Calculated properties

At the r2SCAN, Reuss's bound at 300 K level, Ba$_{2}$TaN$_{3}$ in C2/c shows a Reuss bulk modulus K$_{R}$ at room temperature (r2SCAN) of 62.4 GPa.
At the r2SCAN, Reuss's bound at 300 K level, Fe$_{2}$MoAl in Fm$\bar{3}$m shows a Reuss bulk modulus K$_{R}$ at room temperature (r2SCAN) of 147.9 GPa.
At the r2SCAN, Reuss's bound at 300 K level, MgTi3N4 in Pm-3m shows a Reuss bulk modulus K$_{R}$ at room temperature (r2SCAN) of 256.8 GPa.
At the r2SCAN, Reuss's bound at 300 K level, Fe$_{5}$Co$_{3}$ in Im$\bar{3}$m shows a Reuss bulk modulus K$_{R}$ at room temperature (r2SCAN) of 189.6 GPa.
At the r2SCAN, Reuss's bound at 300 K level, alpha-La$_{3}$Al$_{11}$ shows a Reuss bulk modulus K$_{R}$ at room temperature (r2SCAN) of 69.5 GPa.
According to r2SCAN, Reuss's bound at 300 K, CuSb in P6$_{3}$/mmc has a Reuss bulk modulus K$_{R}$ at room temperature (r2SCAN) of 86.3 GPa.
According to r2SCAN, Reuss's bound at 300 K, Cs$_{2}$Li$_{2}$GeO$_{4}$ in P$\bar{1}$ has a Reuss bulk modulus K$_{R}$ at room temperature (r2SCAN) of 33.3 GPa.
According to r2SCAN, Reuss's bound at 300 K, Fe5Pd7 in P4/mmm has a Reuss bulk modulus K$_{R}$ at room temperature (r2SCAN) of 169.1 GPa.
At the r2SCAN, Reuss's bound at 300 K level, GaCr$_{4}$Te$_{8}$ in F$\bar{4}$3m shows a Reuss bulk modulus K$_{R}$ at room temperature (r2SCAN) of 37.1 GPa.
At the r2SCAN+rVV10, Reuss's bound at 300 K level, PbSnSe$_{2}$ in R$\bar{3}$m shows a Reuss bulk modulus K$_{R}$ at room temperature (r2SCAN) of 49.8 GPa.
According to r2SCAN, Reuss's bound at 300 K, L10 FeNi has a Reuss bulk modulus K$_{R}$ at room temperature (r2SCAN) of 183.4 GPa.
At the r2SCAN, Reuss's bound at 300 K level, TiO$_{2}$-II shows a Reuss bulk modulus K$_{R}$ at room temperature (r2SCAN) of 219.3 GPa. In experiments on TiO2 (Pbcn), the bulk modulus is 206 GPa (quasi-hydrostatic compression in a laser-heated diamond anvil cell).
According to r2SCAN+rVV10, Reuss's bound at 300 K, KSn$_{4}$Se$_{8}$ in R$\bar{3}$m has a Reuss bulk modulus K$_{R}$ at room temperature (r2SCAN) of 11.9 GPa.
At the r2SCAN, Reuss's bound at 300 K level, KLi$_{3}$PbO$_{4}$ in P$\bar{1}$ shows a Reuss bulk modulus K$_{R}$ at room temperature (r2SCAN) of 60.2 GPa.
At the r2SCAN, Reuss's bound at 300 K level, LaRh$_{2}$P$_{2}$ in P4/nmm shows a Reuss bulk modulus K$_{R}$ at room temperature (r2SCAN) of 151.1 GPa.
According to r2SCAN, Reuss's bound at 300 K, chalcopyrite CuInTe$_{2}$ has a Reuss bulk modulus K$_{R}$ at room temperature (r2SCAN) of 47.1 GPa. Measurements on it find a bulk modulus of 36 GPa (chalcopyrite).